Computed values

| formula | space group | system | experiment | method | result |
|---|---|---|---|---|---|
| Ge (germanium) | I41/amd, tetragonal | - | Ge (Fd-3m): volume 22.64 Å³/atom (298 K, diffraction) | MACE-MPA-0 (machine-learned potential) | mean atomic volume 23 A^3/atom |
| Zr2NiZnGe2 | Immm | - | - | PBEsol | cell parameter a 3.713 Å; cell length b 3.830 Å; cell parameter along the c axis 13.53 Å; density ρ 7.796 g/cm3; mean nearest-neighbour distance 2.600 Å; shortest nearest-neighbor distance 2.524 Å |
| ordered W0.5Mo0.5O3 | P4mm, tetragonal | - | - | B3LYP | theoretical widest band gap in the vicinity of the Fermi level 1.581 eV; theoretical HOMO-LUMO energy gap ΔE_HL 1.581 eV |
| Si5C | I-4m2, tetragonal | V_{Si} (q = 0) defect (site 1 of 3), 30-atom simulation cell | - | RPBE | density of states within about 0.4 eV of the Fermi energy 0.045 states/eV per atom |
| Pt2Al3 | - | film with its surfaces parallel to the (10-10) planes, around 11 angstroms thick, outermost aluminum swapped out for gallium | - | PBEsol | density of states within about 0.2 eV of the Fermi energy 0.320 states/eV per atom |
| Cd3CoSe2S2 | Amm2, orthorhombic | - | - | PBE | mean atomic volume 26 A^3/atom |
| Cu12AlZnBi2 | P-6m2, hexagonal | - | - | AM05 | density of states within about 0.4 eV of the Fermi energy 0.313 states/eV per atom |
| GaN (gallium nitride) | - | film with its surfaces parallel to the (110) planes, around 10 angstroms thick, outermost gallium swapped out for indium | - | r2SCAN+D3(BJ) | theoretical direct gap E_g,dir 0.444 eV |